First-principles data

Calculations on Ti3Cu4 (space group No. 139) with LAK yield a net moment of 0.06 μB/atom.
Calculations on K2ReF6 (space group P-3m1) with PBEsol+SOC yield a net moment of 0.32 μB/atom.
Calculations on Ti4CoCu8Al3 (space group No. 123) (at 16 GPa) with HSE (remark: doubtful: the cell isn't fully relaxed) yield a net moment of 0.37 μB/atom.
Calculations on Mn6CN2 (space group P-31m) (at 15 GPa) with r²SCAN yield a net moment of 1.55 μB/atom.
Calculations on FePtCuNi2 (space group Cm) (R3m order with 20% unlike pairs) with r²SCAN yield a net moment of 0.93 μB/atom.
With GGA-PBEsol, we obtain for Fe5Co2Ni (space group I4/mmm) a net moment of 2.17 μB/atom.
Experimentally, Co2FeGe (Fm-3m) has a net moment of 1.44 μB/atom. Calculations on full-Heusler Co2FeGe with r²SCAN yield a net moment of 1.50 μB/atom.
With PBEsol+SOC, we obtain for Sr3Fe3Si2NbO14 (space group P321) (spins parallel) a net moment of 0.65 μB/atom.
With SCAN, we obtain for TaVO4 (space group No. 31) (at the lattice parameters of TaNbO4) a net moment of 0.33 μB/atom.
With HSE12s, we obtain for MnS (space group No. 186) (at the lattice parameters of MgS) a net moment of 2.50 μB/atom.
As measured, Mn3Ge (D0_22, I4/mmm) has a saturation moment per atom of 0.23 μB (298 K, composition Mn3.4Ge). Calculations on Mn3Ge (space group No. 221) with PBEsol+SOC yield a net moment of 1.25 μB/atom.
Calculations on FeRh2Zn (space group No. 123) with r2SCAN+rVV10 yield a net moment of 1.15 μB/atom.
With PBEsol+U+SOC, we obtain for Nd2InNO3 (space group No. 107) a net moment of 0.82 μB/atom.
Calculations on Mg6MnO8 (space group No. 225) (uniaxially strained by -0.5% along [001]) with DFT-LDA yield a net moment of 0.20 μB/atom.
With HISS, we obtain for MnCo2Ga3 (space group No. 123) a net moment of 1.26 μB/atom.
Calculations on AlCoAg14 (space group Cmmm) with HSE12s yield a net moment of 0.13 μB/atom.